Cu2 Fe1 Ir9 [P4/mmm] was studied in r²SCAN, where its density of states within about 0.4 eV of the Fermi level equals 1.125 states/eV per atom, its spin polarisation near the Fermi level equals 0.39 % and its largest spin moment on one atom equals 3.113 μB. Within MACE-MPA-0 (machine-learned potential), Hf1 O4 Sr2 [I4/mmm] (under 15 GPa pressure) is found to have a volume of 14.1 Å³ per atom. Within PET-OMAD-S (machine-learned potential), Au1 Pd5 [P4/mmm] is found to have an elastic constant C44 of 64.28 GPa, a Poisson's ratio (Hill average) of 0.406, a longitudinal speed of sound in a polycrystal of 4.217 km/s, a transverse speed of sound in a polycrystal of 1.677 km/s and an elastic Debye temperature of 229.7 K. S1 Se1 Si1 [P-4m2] was studied in r²SCAN+D3(BJ), where its shear modulus (Hill average) equals 20.07 GPa, its Young's modulus (Hill average) equals 50.51 GPa, its elastic constant C11 equals 171.4 GPa, its elastic constant C12 equals -6.57 GPa and its elastic constant C13 equals 10.33 GPa. Within optB88-vdW, rutile-type ruthenium(IV) oxide is found to have a volume of 10.7 Å³ per atom. Experiment gives it a volume of 10.45 Å³/atom (diffraction). Bi3 Ca8 O2 P1 [Amm2] was studied in SG4, where its hole mass (harmonic mean over directions) equals 0.218 m_e. Within GGA-PBEsol, Ag1 Sc1 Si2 [P4/nmm] is found to have a bulk modulus of 102 GPa. Within v2-sregTM, Ca2 Ga1 Pt2 Sn3 [Cm] is found to have a density of states within about 0.2 eV of the Fermi level of 0.322 states/eV per atom. C3 Ga1 Nb4 [P6<sub>3</sub>/mmc] (+1.6% isotropic strain within the (0001) plane) was studied in r²SCAN, where its volume equals 13.1 Å³ per atom. Within mTASK, PbGe2Br6 [C2/m] is found to have an onset of strong absorption (10 per μm) of 4.247 eV, a reflectance at 589 nm of 14.51 %, a refractive index at 589 nm of 2.231, an extinction coefficient at 589 nm of 0.000, a refractive index at 193 nm of 2.430 and an extinction coefficient at 193 nm of 2.026. Cs3 H4 K1 Pd2 [Amm2] was studied in GGA-PBEsol, where its volume equals 24.5 Å³ per atom. Within r²SCAN, LiAlHf2O6 [Pmm2] (on the lattice of LiAlTi2O6) is found to have a hole mass (harmonic mean over directions) of 2.698 m_e. Ga1 Ni9 Sc2 [P4/mmm] (-1.2% isotropic strain within the (001) plane) was studied in GGA-PBEsol, where its strain normal to the (001) plane equals 1.498 %. RuIr3O8 [Immm] was studied in MS2, where its density of states within about 0.4 eV of the Fermi level equals 0.459 states/eV per atom. Within PET-MAD-S 1.6+D3(BJ) (machine-learned potential), CaAgTeCl [R-3m] is found to have a volume of 26.1 Å³ per atom. Within GGA-PBEsol, Au1 N2 Nb1 [R-3m] (remark: doubtful: the gap is so narrow that the bands may be crossed or inverted) is found to have a computed smallest direct gap of 0.020 eV. Cs2RbAsF6 [Fm-3m] was studied in GGA-PBEsol, where its formation energy equals -2.55 eV per atom. Within HSE, Sr2In6Sn [P-3m1] is found to have an elastic constant C44 of 16.76 GPa, a Poisson's ratio (Hill average) of 0.302, a longitudinal speed of sound in a polycrystal of 3.158 km/s, a transverse speed of sound in a polycrystal of 1.683 km/s and an elastic Debye temperature of 182.3 K. Within r²SCAN, ScTaPd6 [Amm2] is found to have a formation energy of -0.70 eV per atom. Within SevenNet-l3i5 (machine-learned potential), Fe4 Ga5 Ir1 [P4/mmm] is found to have a bulk modulus of 122 GPa. Within HSE, Ba5 O1 Sb2 Se1 [P4/mmm] (fixed Ba<sub>5</sub>Bi<sub>2</sub>OSe cell) is found to have a mean distance to the nearest neighbour of 3.145 Å and a mean distance from the Sb site to its 9 nearest neighbours of 3.701 Å. Within GGA-PBEsol, As1 B10 N8 P1 [C222] is found to have a computed band gap of 0.00 eV. Al1 Cs1 S2 [C2/c] was studied in LDA, where its hole mass (harmonic mean over directions) equals 1.670 m_e. C<sub>4</sub>HAs<sub>5</sub> [P2<sub>1</sub>/c] was studied in PBEsol+D3(BJ) (remark: doubtful: it includes the strain energy of another functional's geometry), where its formation energy equals 0.61 eV per atom. C6 Fe1 Mn1 N6 Rb2 [Fm-3m] was studied in PBEsol+SOC, where its net magnetic moment equals 0.31 μB per atom. Within LDA, C1 Mo1 Si2 W1 Y2 [Cm] is found to have a density of states within about 0.2 eV of the Fermi level of 0.276 states/eV per atom. Co1 Ge4 Pt2 [C2/m] was studied in r²SCAN, where its volume equals 16.0 Å³ per atom. Ag1 Sc2 [I4/mmm] was studied in LDA, where its computed band gap equals 0.00 eV. Al3 O2 S1 Sc9 [P-3m1] was studied in GGA-PBEsol, where its density of states within about 0.4 eV of the Fermi level equals 0.683 states/eV per atom, its shear modulus (Hill average) equals 62.07 GPa, its Young's modulus (Hill average) equals 154.3 GPa, its elastic constant C11 equals 179.7 GPa, its elastic constant C12 equals 57.34 GPa and its elastic constant C13 equals 64.41 GPa. Within rev-vdW-DF2, Te4 Ti1 Zr1 [P2/m] (+2.4% isotropic strain within the (100) plane) (remark: doubtful: the average over energy may be far from the value at the Fermi level itself, and can even change the other way) is found to have a density of states within about 0.2 eV of the Fermi level of 0.385 states/eV per atom. Hg1 La1 S1 Sb1 [R-3m] was studied in MACE-MPA-0 (machine-learned potential), where its bulk modulus equals 51 GPa. Within r²SCAN, Al2 B6 Cr6 Ga1 [C2/m] (+2% isotropic strain within the (100) plane) is found to have a lattice constant a of 6.498 Å, a lattice constant b of 11.20 Å, a lattice constant c of 4.207 Å, a density of 5.750 g/cm³, a mean distance to the nearest neighbour of 2.021 Å and a shortest distance from Al to its first shell of neighbours of 2.297 Å.